Formula & Space group & System & Method & Remark & Calculated smallest direct gap [eV] & expt. \\
\hline
rhombohedral Au3KNa2PSb & No. 160 & - & HSE06 hybrid DFT & - & 1.050 & - \\
rhombohedral BiCa2IO6 & No. 146 & - & BLYP & - & 2.201 & - \\
cubic O8SnSr6 & No. 225 & - & DD-PBE0+SOC & - & 5.194 & - \\
tetragonal Si2Sn & No. 119 & (001) in-plane biaxial strain of -2% & GLLB-SC & - & 0.635 & - \\
monoclinic Cd2Rb2SnTe4 & No. 12 & using the Rb2SnZn2Te4 cell parameters & DFT (PBEsol) & - & 1.088 & - \\
chalcopyrite AgGaS2 & I-42d & +3% biaxial strain in the (110) plane & r2SCAN meta-GGA & - & 1.448 & unstrained AgGaS2 (I-42d): band gap 2.64 eV (optical absorption edge) \\
monoclinic Ag3AsS2Te2 & No. 5 & using the Ag3SbS2Te2 cell parameters & HISS & - & 1.268 & - \\
rhombohedral Au3CsRb2Sb2 & No. 166 & - & PBEsol+D3 & - & 1.118 & - \\
monoclinic ordered In0.5Ga0.5N & No. 8 & - & HSE06 hybrid DFT & - & 1.595 & In0.5Ga0.5N (alloy, wurtzite, P63mc): band gap 1.75 eV (film, 295 K, optical absorption) \\
orthorhombic Cd2Mg2S3Se & No. 38 & - & LAK & - & 2.497 & - \\
tetragonal AlMg2NaS4 & No. 121 & - & DSH & - & 5.546 & - \\
orthorhombic Al2O4Sr & No. 62 & - & HSE06 hybrid DFT & - & 6.271 & Al2O4Sr (P21): band gap 6.5 eV \\
rhombohedral Ba2I6RbTl & No. 146 & - & HISS & - & 5.037 & - \\
Ga2O3 & R3m & - & TM & doubtful: the cell isn't fully relaxed & 1.929 & Ga2O3 (β, C2/m): smallest direct gap 4.9 eV (ARPES) \\
monoclinic CdLi2SSeSnTe2 & No. 8 & - & r2SCAN meta-GGA & - & 0.939 & - \\
alpha-cristobalite SiO2 & P41212 & +0.5% biaxial strain in the (001) plane & evGW0@PBEsol & - & 8.992 & unstrained SiO2 (P42/mnm): optical gap 8.75 eV (single crystal, 290 K, optical absorption threshold) \\
wurtzite OZn & No. 186 & +3% shear deformation between [0001] and [11-20] & GLLB-SC & - & 2.303 & unstrained OZn (wurtzite, P63mc): band gap 3.37 eV \\
hexagonal CCsFO3Sr & No. 187 & (11-20) in-plane biaxial strain of -0.75% & HSE06 hybrid DFT & - & 6.099 & - \\
tetragonal GeHg2P4Sn & No. 82 & using the Hg2SnSiP4 cell parameters & r2SCAN+SOC & - & 0.349 & - \\
θ-Al2O3 & - & - & GW (G0W0@r2SCAN) & - & 7.990 & Al2O3 (α (sapphire), R-3c): band gap 8.8 eV \\
Cs2KLa3Te6 & C2/m & on the lattice of Cs2KAc3Te6 & HISS & - & 2.852 & - \\
orthorhombic CdCu2S2Se2Zr & No. 42 & - & DFT (PBEsol) & - & 0.982 & - \\
Cs2Sr2PBi & P4mm & +3% biaxial strain in the (100) plane & LDA (VWN) & - & 0.557 & - \\
rhombohedral F6NaRb2Tl & No. 148 & (0001) in-plane biaxial strain of -0.75% & DD-r2SCANH & - & 8.987 & - \\